First-principles data

Formula & Space group & Case & Method & Result & experimental value \\
\hline
antifluorite Na2Se & #225 & - & r²SCAN & unit cell dimension a 6.772 Å; density 2.673 g/cc; avg. NN distance rNN 2.932 Å; mean Se–neighbor distance (8 nearest neighbors) 2.932 Å & a = 6.823 Å (antifluorite), density 2.5 g/cm³ \\
CdGaInSe2Te2 & #5 & ε_[001] = +1.2%, uniaxial & r²SCAN & unit cell dimension a 8.611 Å; b-axis lattice constant 11.39 Å; unit-cell parameter c 6.232 Å; density 5.331 g/cc; avg. NN distance rNN 2.551 Å; shortest In–X distance (X in the first shell) 2.627 Å & - \\
I4KRb2Tl & #10 & ε_[100] = -1.2%, uniaxial & r²SCAN & unit cell dimension a 8.756 Å; b-axis lattice constant 5.131 Å; unit-cell parameter c 8.922 Å; density 4.053 g/cc; avg. NN distance rNN 3.582 Å; shortest Tl–X distance (X in the first shell) 3.554 Å & - \\
GaO3Sc & #54 & - & HSE & unit cell dimension a 5.119 Å; b-axis lattice constant 4.918 Å; unit-cell parameter c 9.269 Å; density 4.630 g/cc; avg. NN distance rNN 1.863 Å; mean Sc–neighbor distance (6 nearest neighbors) 2.155 Å & - \\
P3Sn & #166 & - & GGA-PBEsol & unit cell dimension a 7.369 Å; unit-cell parameter c 10.35 Å; density 4.332 g/cc; avg. NN distance rNN 2.339 Å & a = 7.378, c = 10.512 Å (diffraction), density 4.1 g/cm³ (273 K) \\
Ag2Se3Si & #14 & ε_[010] = -1.2%, uniaxial & HSE & unit cell dimension a 6.972 Å; b-axis lattice constant 6.918 Å; unit-cell parameter c 14.00 Å; density 5.354 g/cc; avg. NN distance rNN 2.401 Å; shortest Si–X distance (X in the first shell) 2.242 Å & - \\
Au4PdSn & #12 & ε_biax = +2.25% in the (010) plane & r²SCAN & unit cell dimension a 9.847 Å; b-axis lattice constant 4.037 Å; unit-cell parameter c 5.789 Å; density 15.57 g/cc; avg. NN distance rNN 2.851 Å; shortest Pd–X distance (X in the first shell) 2.868 Å & - \\
O2Si & #9 & ε_biax = +1.6% in the (010) plane & r²SCAN & unit cell dimension a 5.134 Å; b-axis lattice constant 8.638 Å; unit-cell parameter c 8.414 Å; density 2.140 g/cc; avg. NN distance rNN 1.609 Å; shortest Si–X distance (X in the first shell) 1.606 Å & O2Si (Cc): a = 18.54, b = 4.99, c = 23.83 Å (X-ray diffraction, on the paper's own axes); unstrained O2Si (low tridymite (monoclinic), Cc): density 2.26 g/cm³ \\